## GaAl4Sb5 (space group Cm), neutral vacancy on the Al sublattice (VAl) (site 1 of 4), supercell size: 30 atoms
PBE results
average outward displacement of the defect's nearest neighbors: -0.256 Å
maximum host-atom displacement Δr_max: 0.289 Å

## chalcopyrite AgGaSe2 (space group I-42d), (110) surface, 8.4 Å film
vdW-DF2 results
electron affinity (EA): 4.48 eV

## calcium zirconium sulfide (space group Pnma), S-site As (AsS) (next to 2 Zr), 1 of 24 replaced
LDA results
remark: doubtful: the moment doesn't fit the electron count, so bands are partly filled on this k-mesh
net spin magnetic moment per cell: 0.779 μ_B
largest single-site spin moment (m_max): 0.377 μ_B

## Al3PSb2 (space group Cm)
PBE results
theoretical band gap: 0.76 eV

## CaF2-type cobalt disilicide, (111) slab, 12.4 Å thick
PBE results
surface energy σ: 1.44 J/m^2

## Sb4Se3Te3 (space group Pm), 2D form, number of layers: 2
HSE06@PBE results
remark: doubtful
ionization potential (IP): 5.42 eV

## ilmenite-type zinc metatitanate, Ti-site Sc (ScTi), 1 of 8 replaced
PBE results
net spin magnetic moment per cell: 0.906 μ_B
largest single-site spin moment (m_max): 0.057 μ_B

## HfTiSi2 (space group P21/m), Zr substituting for Hf, under +3% of biaxial strain in the (100) plane (on the ordered crystal's own axes), 12.5% Zr
PBE results
average DOS within approximately ±0.4 eV of the Fermi level: 0.409 states/eV per atom

## NaCrSe2, film with its surfaces parallel to the (11-20) planes, slab thickness of about 8 Å, surface indexed in the ordered cell
HSE06 results
ionization potential (IP): 5.09 eV

## Al2Pd3 (space group I4/mmm), (110) slab, 4.4 Å thick
MEAM (force field) results
surface energy σ: 1.23 J/m^2

## TiPdGe (space group P-62m), (10-10) slab, 18.9 Å thick
PET-OMAD-S (machine-learned potential) results
surface energy σ: 1.72 J/m^2

## PdNiGe2 (space group Pmn21), (100) slab, 5.3 Å thick
PBEsol results
workfunction: 4.43 eV

## WMoS3Se (space group P3m1), neutral O at an interstitial site (O_i), 24-atom supercell, referenced to the pure elements
PBE results
remark: doubtful: it includes the strain energy of another functional's geometry
E_form: 2.05 eV

## SnPb3Ge4 (space group Amm2)
LDA results
theoretical band gap: 0.00 eV

## BiSb3Te6, neutral antisite Sb on the Te sublattice (SbTe) (site 3 of 6) in a sheet, supercell size: 20 atoms
PBEsol results
workfunction: 4.91 eV

## BePbAs2 (space group R3m)
r2SCAN results
atomic volume: 23.6 Å³ per atom

## VZn3 (space group Pm-3m), (111) slab, 6.5 Å thick
SevenNet-0 (machine-learned potential) results
surface energy σ: 1.17 J/m^2

## α-trisilicon tetranitride, Si-site Ga (GaSi) (site 1 of 2), 1 of 12 replaced
MS2 results
remark: doubtful: the moment doesn't fit the electron count, so bands are partly filled on this k-mesh
theoretical maximum bandgap in the neighbourhood of the Fermi energy: 4.973 eV
theoretical gap between the highest occupied and lowest unoccupied levels: 0.000 eV
experimental value: undoped Si3N4 (P31c): optical gap = 5.6 eV (powder, diffuse reflectance edge)

## Ti4FeCo5Ga2 (space group Amm2)
LDA results
average DOS within approximately ±0.4 eV of the Fermi level: 1.269 states/eV per atom
spin polarization ratio near the Fermi energy: -9.12 %
largest single-site spin moment (m_max): 1.436 μ_B

## chalcopyrite cadmium germanium diarsenide, (110) slab, 6.4 Å thick
HSE06 results
theoretical band gap: 1.05 eV
experimental value: bulk CdGeAs2 (I-42d): band gap = 0.53 eV

## Sn2Ge3SeTe4 (space group Cm)
r2SCAN results
remark: doubtful: the gap is so narrow that the bands may be inverted
orientationally averaged effective hole mass (harmonic average): 0.119 m₀

## calcium boride (space group Pm-3m)
PET-OMat-S+D3(BJ) (machine-learned potential) results
atomic volume: 9.9 Å³ per atom
experimental value: volume = 10.17 Å³/atom (diffraction)

## copper chromium diselenide (space group R3m)
vdW-DF2 results
remark: doubtful: it includes the strain energy of another functional's geometry
ΔHf: -0.25 eV atom⁻¹

## Ta2WMo (space group Immm)
WC results
remark: doubtful: it includes the strain energy of another functional's geometry
ΔHf: -0.09 eV atom⁻¹

## SnGeS4 (space group I41/a), 2D form, number of layers: 3
LDA results
electron affinity (EA): 4.92 eV

## La2Zn6SnGe2 (space group Amm2)
vdW-DF2 results
atomic volume: 22.5 Å³ per atom

## NaAgH2F4 (space group C2/m), (010) slab, 3.5 Å thick
PBEsol results
ionization potential (IP): 6.17 eV

## KY2CuS4 (space group Cmcm), S-site N (NS) (next to 4 Y), 1 of 16 replaced
PBEsol results
a: 3.831 Å
b-axis length: 13.24 Å
cell parameter along the c axis: 13.49 Å
mean dopant-site bond length (CN = 4): 2.450 Å
ΔV/V (per-atom volumes): -2.552 %

## corundum-type diindium trioxide, In-site Ga (GaIn), 1 of 12 replaced
r2SCAN results
substitutional energy: -0.24 eV

## Eu4ClF7 (space group P-43m)
PBEsol results
atomic volume: 17.2 Å³ per atom

## magnesium chromite (space group I41/amd), neutral vacancy on the O sublattice (VO), 28-atom supercell, referenced to the pure elements
r2SCAN results
E_form: 5.72 eV

## PtPdNi2Si3Ge (space group Pm)
r2SCAN results
ΔHf: -0.48 eV atom⁻¹